Computed values

Compound  Space group  System  measured  Functional  Remark  Volume [A^3/atom]
RbCsCuBr4  I-4m2  -  -  PET-OMat-S (machine-learned potential)  -  41.4
chromite (FeCr2O4)  -  (001) biaxial strain, ε = -2%  unstrained FeCr2O4 (Fd-3m): volume 10.50 Å³/atom (diffraction)  DFT (PBEsol)  -  9.9
trigonal TiGeSi2O8  P3m1, No. 156  at a pressure of 10 GPa  -  r2SCAN meta-GGA  -  18.2
tetragonal ScSi2NbO8  I-4m2, No. 119  (110) biaxial strain, ε = -1.2%  -  r2SCAN meta-GGA  -  10.3
trigonal Al2Cu  P-3m1, No. 164  (0001) biaxial strain, ε = +1%  unstrained Al2Cu (I4/mcm): volume 14.96 Å³/atom (diffraction)  r2SCAN meta-GGA  -  14.5
CdO  F-43m  -  CdO (Fm-3m): volume 12.94 Å³/atom (diffraction)  r²SCAN+D4  -  16.4
trigonal HfZrSnTe6  P3m1, No. 156  -  -  PBE+D3(BJ)  -  29.6
In6P5As  C222  -1.6% biaxial strain in the (001) plane  -  PET-MAD-S 1.6 (machine-learned potential)  -  25.8
hexagonal Li6CuGa  P-6m2, No. 187  -  -  PET-OMAD-S (machine-learned potential)  -  15.4
tetragonal SrBaHf2O6  P4/mmm, No. 123  -  -  DFT (PBE)  -  14.5
cubic K2PbClF6  Fm-3m, No. 225  at a pressure of 0.5 GPa  -  DFT (PBEsol)  -  20.5
rhombohedral lutetium orthoaluminate (LuAlO3)  R32, No. 155  -  -  DFT (PBE)  -  11.1
ScBi2FeO6  R3  -  -  SevenNet-l3i5 (machine-learned potential)  -  13.4
trigonal Ga2AlP3  P3m1, No. 156  uniaxial [0001] strain of +1%  -  PET-OMAD-S (machine-learned potential)  -  20.3
cubic gallium(III) phosphide  -  -  volume 20.24 Å³/atom (diffraction)  vdW-DF-cx  -  20.8
rock salt NaCl  -  -  volume 21.99 Å³/atom (293 K, diffraction)  PET-OMat-S (machine-learned potential)  -  23.1
rhombohedral In3AlAs4  R3m, No. 160  -  -  PET-OMAD-S+D3(BJ) (machine-learned potential)  -  26.0
orthorhombic NbWO4  Cmmm, No. 65  uniaxial [100] strain of -1.6%  -  r2SCAN meta-GGA  -  11.3
hexagonal Si2Ge  P6_3/mmc, No. 194  at a pressure of 15 GPa  -  SevenNet-0 (machine-learned potential)  -  14.0
rhombohedral Zn5S4Te  R-3m, No. 166  -  -  PET-MAD-S 1.6 (machine-learned potential)  -  17.5
Al2Te3  R-3c  -  -  DFT (PBEsol)  -  26.4
trigonal GaBiO4  P3_121, No. 152  (0001) biaxial strain, ε = -3%  -  DFT (PBE)  -  16.2
HgZnSSe  R3m  +2% biaxial strain in the (0001) plane  -  DFT-LDA  -  23.7
monoclinic PdNi3Si4  Pm, No. 6  uniaxial [100] strain of +0.5%  -  DFT (PBE)  -  13.0
TiNbGe2Si2  C2  -0.8% biaxial strain in the (100) plane  -  DFT (PBE)  -  15.2
WMoS4  R3m  -  -  GFN1-xTB (tight binding)  doubtful: it relaxed to a cell whose proportions differ from the given one's by over 8%  17.2
trigonal Mo2SSe3  P-3m1, No. 164  (0001) biaxial strain, ε = +1.5%  -  DFT-LDA  -  19.4
tetragonal magnesium metastannate (MgSnO3)  P4mm, No. 99  -  -  PET-OMAD-S+D3(BJ) (machine-learned potential)  -  13.4
orthorhombic InAl3As4  Amm2, No. 38  -  -  DFT (PBEsol)  -  24.1
monoclinic Cs3Bi2  C2/c, No. 15  uniaxial [100] strain of -1%  unstrained Cs3Bi2 (C2/c): volume 50.91 Å³/atom (293 K, diffraction)  MACE-MPA-0 (machine-learned potential)  -  53.4
monoclinic YSc2GaN4  C2/m, No. 12  -  -  DFT (PBEsol)  -  11.6
tetragonal Sr2TiBiO6  P4/mmm, No. 123  -  -  DFT (PBEsol)  -  13.9